1. hexagonal gold(I) cyanide (P6mm, no. 183): r²SCAN r2SCAN gap without the coupling 1.05 eV
2. trigonal Na2RhCuH6 (P-3m1, no. 164): r²SCAN r2SCAN gap without the coupling 0.83 eV
3. rhombohedral PbHgTc2O8 (R-3m, no. 166): r²SCAN r2SCAN gap without the coupling 0.99 eV
4. cubic Rb2CuSbCl6 (Fm-3m, no. 225): r²SCAN r2SCAN gap without the coupling 0.83 eV
5. orthorhombic Ca5Al2Ge2N8 (Pbcn, no. 60): r²SCAN r2SCAN gap without the coupling 2.94 eV
6. cubic LiCaRhH6 (F-43m, no. 216): r²SCAN r2SCAN gap without the coupling 3.39 eV
7. tetragonal Cs2RbPaF8 (I-4m2, no. 119): r²SCAN r2SCAN gap without the coupling 5.08 eV
8. trigonal CsK3Na2Sb2 (P3m1, no. 156): r²SCAN r2SCAN gap without the coupling 0.85 eV
9. C5H14Cl2N2O3Pt (P-1): r²SCAN r2SCAN gap without the coupling 2.81 eV
10. monoclinic calcium dichromate (P2_1, no. 4): r²SCAN r2SCAN gap without the coupling 2.54 eV
11. K2C4O2S2·2H2O (P21/c): r²SCAN r2SCAN gap without the coupling 1.52 eV
12. rubicline (RbAlSi3O8): r²SCAN r2SCAN gap without the coupling 5.66 eV
13. triclinic RuMo2Te4 (P-1, no. 2): r²SCAN r2SCAN gap without the coupling 0.15 eV
14. RhSi3P3 (P21): r²SCAN r2SCAN gap without the coupling 1.42 eV
15. orthorhombic Cu2SiS3 (Imm2, no. 44): r²SCAN r2SCAN gap without the coupling 0.41 eV; vs measured: Cu2SiS3 (Cc): band gap 2.56 eV (powder)
16. tetragonal LiLaPH (P4/nmm, no. 129): r²SCAN r2SCAN gap without the coupling 0.77 eV
17. cubic MgHg3S4 (P-43m, no. 215): r²SCAN r2SCAN gap without the coupling 0.81 eV
18. rhombohedral ZnGeSe2 (R3m, no. 160): r²SCAN r2SCAN gap without the coupling 1.30 eV
19. orthorhombic K2LiAgSe2 (Ibam, no. 72): r²SCAN r2SCAN gap without the coupling 1.89 eV
20. tetragonal Sr2(HF)2(HF2)2(PF6)F (P4_122, no. 91): r²SCAN r2SCAN gap without the coupling 8.55 eV
21. KAsSeO6 (P312): r²SCAN r2SCAN gap without the coupling 3.59 eV
22. Cd2SbBr (I-42d): r²SCAN r2SCAN gap without the coupling 0.90 eV
23. cubic TaAu3Po4 (P-43m, no. 215): r²SCAN r2SCAN gap without the coupling 0.66 eV
24. Rb2MgTiS4 (I-4): r²SCAN r2SCAN gap without the coupling 2.70 eV
25. orthorhombic YTaON2 (Pnma, no. 62): r²SCAN r2SCAN gap without the coupling 1.46 eV; vs measured: YTaON2 (alloy, Pnma): band gap 2.1 eV (diffuse reflectance)
26. LiYSe2 (R-3m): r²SCAN r2SCAN gap without the coupling 1.99 eV
27. CuScSn2S5 (Cmc21): r²SCAN r2SCAN gap without the coupling 0.34 eV
28. cubic perovskite cesium calcium hydride: r²SCAN r2SCAN gap without the coupling 3.64 eV
29. hexagonal LuAP (P6_3/mmc, no. 194): r²SCAN r2SCAN gap without the coupling 4.20 eV
30. orthorhombic Nb2O2(SO4)3 (Pna2_1, no. 33): r²SCAN r2SCAN gap without the coupling 3.54 eV
31. rhombohedral CsK(ClO4)2 (R-3m, no. 166): r²SCAN r2SCAN gap without the coupling 6.68 eV
32. Ba4PdP2 (I-42d): r²SCAN r2SCAN gap without the coupling 0.79 eV